- zircon-type ScPO4: HSE06+D3 (remark: the highest of several in any direction) Γ-point LO phonon wavenumber 1240 cm-1
- half-Heusler SnNiZr: PBE0 theoretical electronic band gap 1.20 eV; vs measured: band gap = 0.5 eV (half-Heusler, single crystal, angle-resolved photoemission spectroscopy)
- triclinic Fe2B2O5 [#2]: B3LYP spin moment at the Fe site 3.41 μB
- tetragonal BeSO4 [#82]: r²SCAN+D3 a-axis length 4.435 Å, cell parameter along the c axis 6.908 Å; vs measured: a = 4.49, c = 6.9 Å (diffraction)
- Ba2YbTaO6 [Fm-3m]: PBEsol ΔH_f -3.11 eV/atom
- cubic Cu3N: PBE0 (remark: the highest polar mode's) ω_TO(Γ) 661 cm-1
- CoPt3 [Pm-3m]: HSEsol spin moment at the Co site 2.48 μB, spin moment at the Pt site 0.32 μB; vs measured: ordered moment = 1.64 μB (Cu3Au type, for Co, atomically ordered), ordered moment = 0.26 μB (for Pt, polarized neutron diffraction)
- cubic TlCl [#221], at the r2SCAN+rVV10 geometry: G0W0@r²SCAN theoretical E_g^dir 3.70 eV; vs measured: smallest direct gap = 3.41 eV (CsCl structure, 4.2 K, X6+ to X6-)
- HoRh2 [Fd-3m]: revTPSS a-axis length 7.427 Å; vs measured: a = 7.426 Å (C15 Cu2Mg type)
- rock-salt PbTe [Fm-3m]: HSE06 a-axis length 6.514 Å; vs measured: a = 6.462 Å (298 K)
- SnNb2C MAX phase [#194]: HSEsol average volume per atom 15.3 A^3/atom
- orthorhombic CrOCl [#59]: vdW-DF2 K_0 42 GPa; vs measured: bulk modulus = 29 GPa (orthorhombic FeOCl-type layered ambient phase, single crystal, single-crystal x-ray diffraction in diamond anvil cell)
- rock-salt TiC [#225]: optB86b-vdW isotropic shear modulus 186 GPa, E (polycrystalline average) 451 GPa, effective isotropic Poisson ratio 0.211, elastic modulus C11 542 GPa, elastic modulus C12 119 GPa, elastic modulus C13 119 GPa; vs measured: shear modulus = 182 GPa (cubic, polycrystal, 293 K), Young's modulus = 450 GPa (fcc), Poisson's ratio = 0.187, C11 = 514.5 GPa, C12 = 113 GPa (cubic, single crystal, 298 K)
- rhombohedral B4C [#166]: r²SCAN+rVV10 a-axis length 5.628 Å, cell parameter along the c axis 12.067 Å; vs measured: a = 5.6, c = 12.07 Å
- orthorhombic OsSb2 [#58]: revPBE average volume per atom 22.3 A^3/atom; vs measured: volume = 20.95 Å³/atom (diffraction)
- monoclinic TiS3 [#11]: vdW-DF-cx a-axis length 4.937 Å, length of lattice vector b 3.374 Å, cell parameter along the c axis 8.731 Å, beta 97.35 deg; vs measured: a = 4.948, b = 3.379, c = 8.748 Å (single crystal, single-crystal X-ray diffraction, on the paper's own axes)
- Heusler AlHfPd2 [#225]: HSE06 ΔH_f -0.94 eV/atom
- C15 V2Hf: optB86b-vdW ΔH_f 0.03 eV/atom
- tetragonal Sn2ZnSr2OS6 [#113]: r²SCAN+D4 a-axis length 9.660 Å, cell parameter along the c axis 6.339 Å; vs measured: a = 9.664, c = 6.33 Å (tetragonal)
- H-phase Ti2CS: PBE+D3 ΔH_f -1.38 eV/atom
- CsCl-type AgLa: vdW-DF-cx ΔH_f -0.24 eV/atom
- spessartine (Al2Mn3Si3O12): PBE0 (remark: in its own antiferromagnetic order) net magnetization 0.00 μ_B/atom
- monoclinic Mo2S3 [#11]: PBE average volume per atom 16.7 A^3/atom; vs measured: volume = 16.48 Å³/atom (diffraction)
- hexagonal Al2Be3Si6O18 [#192]: BLYP elastic modulus C33 261 GPa, elastic modulus C44 60.7 GPa, elastic modulus C66 83.2 GPa; vs measured: C33 = 265 GPa (beryl, single crystal, 298 K, sea-green natural crystal), C44 = 65.3 GPa (beryl, single crystal, 298 K), C66 = 91 GPa (beryl, single crystal, adiabatic)